DFT results

compound & space group & theory & result & expt. \\
\hline
brownmillerite-type Sr2Co2O5 & #46 & r2SCAN+U & log moment slope with log volume 0.06; hydrostatic bulk modulus 109 GPa & - \\
VAl5 & #182 & DFT (r2SCAN) & log moment slope with log volume 4.85; hydrostatic bulk modulus 104 GPa & - \\
GdCuAl3 & #107 & DFT (r2SCAN) & log moment slope with log volume 0.04; hydrostatic bulk modulus 92.3 GPa & - \\
Y5Ga4 & #12 & DFT (r2SCAN) & log moment slope with log volume 1.09; hydrostatic bulk modulus 62.4 GPa & - \\
Ca2CoIr2 & Immm & DFT (r2SCAN) & log moment slope with log volume 0.30; hydrostatic bulk modulus 96.6 GPa & - \\
EuPd2As2 & #139 & DFT (r2SCAN) & log moment slope with log volume 0.03; hydrostatic bulk modulus 96.3 GPa & - \\
La9MgIn2 & #123 & DFT (r2SCAN) & log moment slope with log volume 23.2; hydrostatic bulk modulus 32.9 GPa & - \\
MnNi9Ga2 & #123 & DFT (r2SCAN) & log moment slope with log volume 0.93; hydrostatic bulk modulus 194 GPa & - \\
Bi2MgRuO6 & #14 & DFT (r2SCAN) & log moment slope with log volume 0.17; hydrostatic bulk modulus 110 GPa & - \\
Sr6Ga2N & #225 & DFT (r2SCAN) & log moment slope with log volume -0.04; hydrostatic bulk modulus 25.7 GPa & - \\
La4Sn2O & #11 & DFT (r2SCAN) & log moment slope with log volume 0.44; hydrostatic bulk modulus 46.8 GPa & - \\
Ba3CaZn2 & P4mm & DFT (r2SCAN) & log moment slope with log volume 2.62 & - \\
Y2FeNi3P4 & P-4m2 & DFT (r2SCAN) & log moment slope with log volume 2.02; hydrostatic bulk modulus 142 GPa & - \\
La4Zn & #139 & DFT (r2SCAN) & log moment slope with log volume 1.34; hydrostatic bulk modulus 31.6 GPa & - \\
Ag2MgAsS4 & #82 & DFT (r2SCAN) & log moment slope with log volume 5.10; hydrostatic bulk modulus 55.5 GPa & - \\
Ca2Ni4Ga3Ge & #115 & DFT (r2SCAN) & log moment slope with log volume 1.92; hydrostatic bulk modulus 97.9 GPa & - \\
MnNiRh4Ga2 & #123 & DFT (r2SCAN) & log moment slope with log volume 0.32; hydrostatic bulk modulus 212 GPa & - \\
Co2AlSi & P4/mmm & DFT (r2SCAN) & log moment slope with log volume 1.02; hydrostatic bulk modulus 212 GPa & - \\
Eu3Ni13B2 & P6/mmm & DFT (r2SCAN) & log moment slope with log volume 0.38; hydrostatic bulk modulus 145 GPa & - \\
Hf5Co4Cu & #123 & DFT (r2SCAN) & log moment slope with log volume 1.62; hydrostatic bulk modulus 147 GPa & - \\
LiEu2Fe2N3 & #15 & DFT (r2SCAN) & log moment slope with log volume 0.28; hydrostatic bulk modulus 85.2 GPa & - \\
MnFePt6 & #123 & DFT (r2SCAN) & log moment slope with log volume 0.43; hydrostatic bulk modulus 238 GPa & - \\
CoNi4 & #166 & DFT (r2SCAN) & log moment slope with log volume 0.67; hydrostatic bulk modulus 220 GPa & - \\
La5ZnPb3 & #193 & DFT (r2SCAN) & log moment slope with log volume 0.00; hydrostatic bulk modulus 47.2 GPa & - \\
CaCo4Ga8 & #139 & DFT (r2SCAN) & log moment slope with log volume 2.95; hydrostatic bulk modulus 107 GPa & - \\
hexagonal diiron phosphide & - & DFT (r2SCAN) & log moment slope with log volume 0.62; hydrostatic bulk modulus 224 GPa & bulk modulus 165 GPa (powder) \\
Eu2Os3B5 & #5 & DFT (r2SCAN) & log moment slope with log volume 0.04; hydrostatic bulk modulus 158 GPa & - \\
FePd9Al2 & #123 & DFT (r2SCAN) & log moment slope with log volume 0.31; hydrostatic bulk modulus 183 GPa & - \\
CoNi & Pnma & DFT (r2SCAN) & log moment slope with log volume 0.45; hydrostatic bulk modulus 224 GPa & - \\
Sc4TiIn5 & P4/mmm & DFT (r2SCAN) & log moment slope with log volume 0.83; hydrostatic bulk modulus 75.7 GPa & - \\
TaNbMoCr & F-43m & DFT (r2SCAN) & log moment slope with log volume 6.00; hydrostatic bulk modulus 189 GPa & - \\
FeBe5 & #216 & DFT (r2SCAN) & log moment slope with log volume 1.06; hydrostatic bulk modulus 127 GPa & - \\